First-principles data

tetragonal Pt2Si, +0.5% strain applied along the [001] axis by DFT-PBE -> density of states within about 0.2 eV of the Fermi level 0.251 states/eV per atom, mean Fermi velocity 10.57 10⁵ m/s, energy relative to the unstrained cell 0.215 meV/atom, uniaxial stress, positive in tension 0.854 GPa
ZnNa2Te2 (space group #14) by WC -> mean electron effective mass 0.17 m_e
Ge2ZrHfO6 (space group Pmm2) by DFT-PBEsol -> mean electron effective mass 0.55 m_e
KBrF4 (space group #140) by PET-MAD-S 1.6 (machine-learned potential) -> volume 17.5 Å³/atom; vs measured: volume 17.63 Å³/atom (diffraction)
FeRuBr6, 2D sheet, strained +1.6% along both in-plane axes by DFT-PBE -> net magnetic moment 0.75 μB/atom
SnAg3 (space group #187), under 2.5 GPa pressure by PBE+D3 -> density of states within about 0.2 eV of the Fermi level 0.265 states/eV per atom, mean Fermi velocity 12.76 10⁵ m/s
IrMn4Li7O12 (space group #5) by DFT-r2SCAN -> density 5.184 g/cm³, mean distance to the nearest neighbour 1.965 Å, lattice constant a 5.070 Å, lattice constant b 8.610 Å, lattice constant c 9.681 Å, β of the conventional cell 98.45 °
WSSe (space group #8), (100)-plane biaxial strain: +1.6% by GLLB-SC -> calculated band gap 1.02 eV; vs measured: WSSe (P3m1): optical gap 1.84 eV (film, 1 layer, photoluminescence band centre)